orthorhombic PtY2Ge3 [Fmmm] by r2SCAN => calculated bandgap energy 0.00 eV
monoclinic UTl5S5 [C2/m] by r²SCAN+rVV10 => hole effective mass along [010] 22 mₑ
Mg3Pt2Ag [Cmmm] by r2SCAN (remark: elastically unstable) => stiffness matrix element C44 61.4 GPa, stiffness matrix element C55 61.3 GPa, stiffness matrix element C66 -3.4 GPa
tetragonal ZnTiSb [P4/nmm] by r2SCAN => worst-axis ρ_0λ 30.3 ×10⁻¹⁶ Ω m², current spin polarization -15 %
triclinic C12H12Cl2N2O3 [P-1] by r²SCAN+rVV10 shifted to the HSE06 gap => calculated E_onset − E_g 0.00 eV, E_onset (direct absorption, α = 10/μm) 3.08 eV, α at 589 nm (direct transitions only) 0.00 per μm, ideal solar cell efficiency η (thickness L = 0.5 μm, direct absorption) 3.4 %
hexagonal Co11Er3B4 [P6/mmm] by r2SCAN (remark: 4f levels left out) => calculated bandgap energy 0.00 eV
tetragonal ScY4 [I4/mmm] by r2SCAN => calculated bandgap energy 0.00 eV
monoclinic TaMnLaSrO6 [Pc] by HSE06 => largest absolute integrated magnetization in any Mn atomic sphere 4.24 Bohr magnetons
orthorhombic IrCu2O6 [Pnnm] by r2SCAN => incompressibility 116 GPa
cubic NpLiCs2Br6 [Fm-3m] by r²SCAN+rVV10 => magnetic moment per atom 0.40 μB/atom
monoclinic Ba3U2O19As4 [C2/c] by r2SCAN => d_NN(As–O) 1.66 Å, d_NN(U–O) 1.79 Å, d_NN(Ba–O) 2.69 Å
monoclinic GaMgSr [C2/m] by r2SCAN => stiffness matrix element C11 49.7 GPa, stiffness matrix element C12 25.1 GPa, stiffness matrix element C13 18.2 GPa, stiffness matrix element C22 70.7 GPa, stiffness matrix element C23 22.7 GPa, stiffness matrix element C33 52.9 GPa
orthorhombic Ga5Ru6Zr [Cmmm] by r2SCAN => ω_p 4.34 eV, root-mean-square Fermi velocity 3.55 ×10⁵ m/s, ρλ 10.8 ×10⁻¹⁶ Ω m², minimum plasma frequency 3.84 eV, ω_p,max 4.65 eV, ρ × λ (best axis) 9.70 ×10⁻¹⁶ Ω m²
tetragonal Sn4Pd [P4/nbm] by r2SCAN => G 20.7 GPa, modulus of elasticity in tension 55.8 GPa, Poisson's ratio (μ) 0.35, crystallographic density D_x 7.93 g/cm3, inverse volume compressibility 61.5 GPa, A_U 0.31; vs experiment: Sn4Pd (Ccce): bulk modulus 89 GPa (powder)
monoclinic V16Ag7O40 [Cm] by r²SCAN+U => d_NN(V–O) 1.62 Å, d_NN(Ag–O) 2.25 Å
Y3AsS2 [Immm] by r2SCAN => 4d orbital population per Y atom (occupied states) 2.1, 4s orbital population per As atom (occupied states) 1.5, occupied As 4s band center relative to the Fermi level -11.67 eV, 4p orbital population per As atom (occupied states) 3.9, occupied As 4p band center relative to the Fermi level -3.49 eV, 3p orbital population per S atom (occupied states) 4.7
BaYCuTeSe2 [Cmcm] by r²SCAN + spin-orbit coupling => magnitude of the valence-band spin splitting 0.00 meV, linear spin-splitting coefficient for holes 0.00 eV Å, spin splitting Δ_CB 0.00 meV, CB spin-splitting coefficient α 0.00 eV Å
cubic Rh12FeB6 [Im-3] by r2SCAN => ⟨V_Bader⟩(Fe) 10.5 Å^3, ⟨V_Bader⟩(Rh) 14.2 Å^3, ⟨V_Bader⟩(B) 6.0 Å^3
Sc4HfAl2 [R-3m] by r2SCAN => magnitude of the Al quadrupole coupling constant 2.31 MHz, frequency of the uppermost Al NQR line 0.694 MHz
cubic Ir3YB [Pm-3m] by r2SCAN => ΔH_f -0.69 eV/atom
orthorhombic Bi3Ag2Sr3 [Cmcm] by r²SCAN+rVV10 => volume-normalized absorption cross section of a small nanosphere in water (400–700 nm) 11 μm²/μm³, volume-normalized absorption cross section of a small nanosphere in water (700–1350 nm) 4.5 μm²/μm³
orthorhombic Pt5RhY2 [Pbam] by r2SCAN => 4d orbital population per Y atom (occupied states) 2.2, occupied Y 4d band center relative to the Fermi level -3.25 eV, 4d orbital population per Rh atom (occupied states) 8.3, occupied Rh 4d band center relative to the Fermi level -1.99 eV, 5d orbital population per Pt atom (occupied states) 9.0, occupied Pt 5d band center relative to the Fermi level -3.12 eV
tetragonal CoFeHf4 [I422] by r2SCAN => ω_p 2.40 eV, root-mean-square Fermi velocity 2.38 ×10⁵ m/s, ρλ 23.3 ×10⁻¹⁶ Ω m², minimum plasma frequency 2.26 eV, ω_p,max 2.47 eV, ρ × λ (best axis) 23.3 ×10⁻¹⁶ Ω m²
orthorhombic UAgKSe3 [Cmcm] by r²SCAN+rVV10 => electron DOS mass m_de 5.6 mₑ, electron effective density of states (Nc) at 300 K 3.4e+20 cm⁻³, energy difference from the first conduction band to the next with the same spin 0.00 eV, energy of the opposite-spin conduction band minimum above the CBM 0.94 eV, hole effective mass m_p* 1.6 mₑ, DOS effective mass m*_DOS (holes) 1.3 mₑ